DFT results

As measured, unstrained BN (F-43m) has a volume of 5.91 Å³/atom (diffraction). When BN [P-6m2] (+1% uniaxial strain along [1-100]) is calculated with GFN1-xTB (tight binding), the V/N is 9.3 Å³ per atom. When tetragonal Ta8Co [I4/mmm, No. 139] is calculated with GGA-PBEsol, the V/N is 16.8 Å³ per atom. We ran OFR2 on In2GaP2As [I4mm] and found that its V/N is 20.0 Å³ per atom. We ran PET-OMat-S (machine-learned potential) on monoclinic Cu4LiAl [C2/m, No. 12] (-1% uniaxial deformation along [001]) and found that its V/N is 12.3 Å³ per atom. We ran GGA-PBEsol on trigonal TaNb2MoCo8 [P3m1, No. 156] and found that its V/N is 12.1 Å³ per atom. When rhombohedral ordered HgSe0.75Te0.25 [R3m, No. 160] is calculated with PET-MAD-S 1.6 (machine-learned potential), the V/N is 31.2 Å³ per atom. When triclinic As4SeO7 [P-1, No. 2] is calculated with rev-vdW-DF2, the V/N is 16.9 Å³ per atom. In experiments on C4H10Cl2N10Zn (C2/c), the volume is 11.06 Å³/atom (120 K, diffraction). When monoclinic C4H10Cl2N10Zn [C2/c, No. 15] is calculated with rVV10, the V/N is 10.8 Å³ per atom. When LuCoGaO4 [Cm] (at 6 GPa) is calculated with GGA-PBEsol, the V/N is 11.4 Å³ per atom. We ran r²SCAN on tetragonal Rh2AgGe [P4/mmm, No. 123] (ordering with P4/mmm symmetry, 67% of pairs unlike) and found that its V/N is 14.6 Å³ per atom. When monoclinic Te2SeSO8 [Cm, No. 8] (-2.4% uniaxial deformation along [100]) is calculated with MACE-MPA-0 (machine-learned potential), the V/N is 16.1 Å³ per atom. In experiments on HgS (F-43m), the volume is 25.05 Å³/atom (diffraction). When rhombohedral HgS (mercury sulfide) [R3m, No. 160] is calculated with SOGGA, the V/N is 25.2 Å³ per atom. Measurements on unstrained NaUO4 (R-3m) find a volume of 13.28 Å³/atom (diffraction). We ran r²SCAN on NaUO4 [R-3m] (+3.6% biaxial strain in the (0001) plane) and found that its V/N is 13.8 Å³ per atom. When tetragonal MgCd2ZnTe4 [P-42m, No. 111] is calculated with r²SCAN, the V/N is 32.9 Å³ per atom. When orthorhombic NiCo2Cu2Al [Imm2, No. 44] is calculated with GGA-PBEsol, the V/N is 11.3 Å³ per atom. When orthorhombic Pt5Cu2Al7 [Cmmm, No. 65] is calculated with r²SCAN, the V/N is 14.0 Å³ per atom. When Co4Rh [I4/m] (at 16 GPa) is calculated with PET-OMat-S (machine-learned potential), the V/N is 10.4 Å³ per atom. We ran GGA-PBEsol on MnAl [P4/mmm] (-0.75% uniaxial strain along [001]) and found that its V/N is 12.7 Å³ per atom. When orthorhombic ZnHg3Se2Te2 [Cmm2, No. 35] is calculated with GGA-PBEsol, the V/N is 30.0 Å³ per atom. We ran GGA-PBEsol on hexagonal Zr6SiP2 [P-62m, No. 189] and found that its V/N is 18.5 Å³ per atom. When tetragonal Mn2Al [I4/mmm, No. 139] is calculated with GGA-PBEsol, the V/N is 11.2 Å³ per atom. We ran r²SCAN on orthorhombic Pt3Ni2Al [Cmmm, No. 65] (remark: doubtful) and found that its V/N is 13.5 Å³ per atom. In the lab, C9H5N (P-1) shows a volume of 11.57 Å³/atom (173 K, diffraction). We ran PBEsol+D3 on C9H5N [P-1] and found that its V/N is 10.2 Å³ per atom. When anti-ThCr2Si2-type La2BiO2 is calculated with GGA-PBEsol, the V/N is 22.8 Å³ per atom.